1. trigonal Cs3F2Br (space group P-3m1, trigonal), -1.5% isotropic strain within the (10-10) plane: HSE12+SOC computed smallest direct gap 5.707 eV
2. cubic antiperovskite Sr3PbO, -1% isotropic strain within the (110) plane: HISS+SOC V/N 26.7 Å³/atom [experiment: unstrained Sr3PbO (Pm-3m): volume = 27.32 Å³/atom (diffraction)]
3. orthorhombic distrontium cuprate (space group Immm, orthorhombic): HISS computed bandgap 0.00 eV [experiment: band gap = 1.5 eV (single-chain cuprate)]
4. monoclinic Hg3Al3Sb3SO2 (space group Cm, monoclinic): r²SCAN+D3(BJ) V/N 26.4 Å³/atom
5. MnSi2 (space group P4/mmm): rVV10 minimum optical phonon frequency ω_min at the Γ point (imaginary modes negative) 228.6 cm-1
6. rhombohedral Sn5Ge2Si3 (space group R3m, rhombohedral), external pressure of 3 GPa: OFR2 V/N 26.2 Å³/atom
7. trigonal In3GaAs4 (space group P3m1, trigonal): HLE17 computed bandgap 0.00 eV [experiment: In0.75Ga0.25As (alloy, F-43m): band gap = 0.57 eV (12 K, band-to-band photoluminescence peak)]
8. Ba2AuIn3 (space group Cm): DFT-LDA average DOS within approximately ±0.2 eV of the Fermi level 0.677 states/eV per atom
9. monoclinic K2CaPbO4 (space group P2/m, monoclinic): DFT (PBEsol) bulk modulus B 75 GPa
10. ScHf2Pt3 (space group P4/mmm): r2SCAN meta-GGA E_f -1.12 eV per atom
11. monoclinic SrCd2C3N6 (space group C2/m, monoclinic): TPSS computed bandgap 2.80 eV
12. CoNiCuAl2 (space group P3m1): PET-OMat-S (machine-learned potential) minimum optical phonon frequency ω_min at the Γ point (imaginary modes negative) 135.7 cm-1